WC run on rock-salt HfC in Fm-3m, -0.5% biaxial strain in the (110) plane finished: computed E_gap = 0.00 eV
PW91 run on Cu2NiSn in Amm2, +2% biaxial strain in the (001) plane finished: computed E_gap = 0.00 eV
PBEsol+D3(BJ)+SOC run on trigonal Se finished: computed E_gap = 0.93 eV; vs measured: band gap 1.84 eV (gray, helical chains)
r²SCAN run on Y2GeSiO7 in Cm, +1% uniaxial strain along [001] finished: computed E_gap = 5.21 eV
PW91 run on WAs in I41md finished: computed E_gap = 0.00 eV
PBE0@PBE run on GeSe2 in I-42d finished: computed E_gap = 3.16 eV; vs measured: GeSe2 (P21/c): band gap 2.74 eV (at an unstated temperature)
GGA-PBE run on orthorhombic RuPtCu2Al8 in C222, orthorhombic finished: computed E_gap = 0.00 eV
HSE run on orthorhombic PbBi2ZrO6 in Pmm2, orthorhombic finished: computed E_gap = 2.06 eV
B3LYP+D3(BJ) run on monoclinic HfSiO4 in P2_1, monoclinic finished: computed E_gap = 6.54 eV; vs measured: HfSiO4 (amorphous): band gap 6.0 eV
vdW-DF2 run on cubic LaFe4P12 in Im-3, cubic, -0.5% equibiaxial strain in (001) finished: computed E_gap = 0.00 eV; vs measured: unstrained LaFe4P12 (LaFe4P12 type, Im-3): band gap 0 eV (a metal, no gap)
HSE run on tetragonal GdVO4 in I4_1/amd, tetragonal finished: computed E_gap = 4.30 eV
HSE06@PBE run on monoclinic ZnInGaTe4 in C2, monoclinic, biaxially strained by +3% in the (001) plane, cell otherwise fixed finished: computed E_gap = 1.36 eV